Compound  Space group  Case  Method  Mean atomic volume [A^3/atom]  experimental value
Al₂CuNi  Cm  -  GGA-PBE  12.9  -
Ga₈CoY₂  P4/mmm  -  r²SCAN  17.7  -
ZnSnSeTe  P-6m2  -  LDA  30.8  -
CsNaOs4O12  I-4m2  -  GGA-PBEsol  14.3  -
GeTiO₄  P321  -  MACE-MPA-0 (machine-learned potential)  20.2  -
MgZn4S5  R3m  at 16 GPa  BLYP  18.4  -
ordered CsBr₀.₅I₀.₅  P4/mmm  -1% biaxial strain in the (001) plane  MACE-MPA-0 (machine-learned potential)  45.6  -
Ta₆CAsN₄  Pm  +3% uniaxial strain along [100]  GGA-PBE  13.1  -
bcc In  -  -  SevenNet-0 (machine-learned potential)  27.8  In (I4/mmm): volume = 26.02 Å³/atom (diffraction)
ordered Si₀.₅Ge₀.₅O₂  I4̄m2  -  GGA-PBE  9.9  -
W  Im3̄m  -  revPBE  16.3  volume = 15.85 Å³/atom (298 K, diffraction)
Co3Fe  C2/m  -  SevenNet-0 (machine-learned potential)  11.1  -